Computed values

With r2SCAN meta-GGA, we obtain for shirokshinite (Mg2NaKSi4O10F2) a gap slope with pressure of 89.1 meV/GPa, a computed gap slope with log volume of -5.02 eV, a computed least direct gap slope with log volume of -5.02 eV and a hydrostatic bulk modulus of 56.4 GPa.
Experimentally, Cu2Cs2Sb2Se5 (P-1) has a volume of 30.42 Å³/atom (diffraction). Calculations on Cu2Cs2Sb2Se5 in P-1, triclinic with r2SCAN+rVV10 yield a volume of 30.2 Å³/atom.
Calculations on Ga2CaSrSi2 in P63/mmc, hexagonal with r2SCAN meta-GGA yield an absorption of a small sphere in water (400 to 700 nm) of 11 μm²/μm³ and an absorption of a small sphere in water (700 to 1350 nm) of 12 μm²/μm³.
Calculations on In2BaSi3O10 in P21/m, monoclinic with r2SCAN meta-GGA yield an electrons per atom (filled shells, Si 3p) of 0.9, a band centre from the valence band top (filled shells, Si 3p) of -4.10 eV, an electrons per atom (filled shells, O 2p) of 5.1 and a band centre from the valence band top (filled shells, O 2p) of -2.40 eV.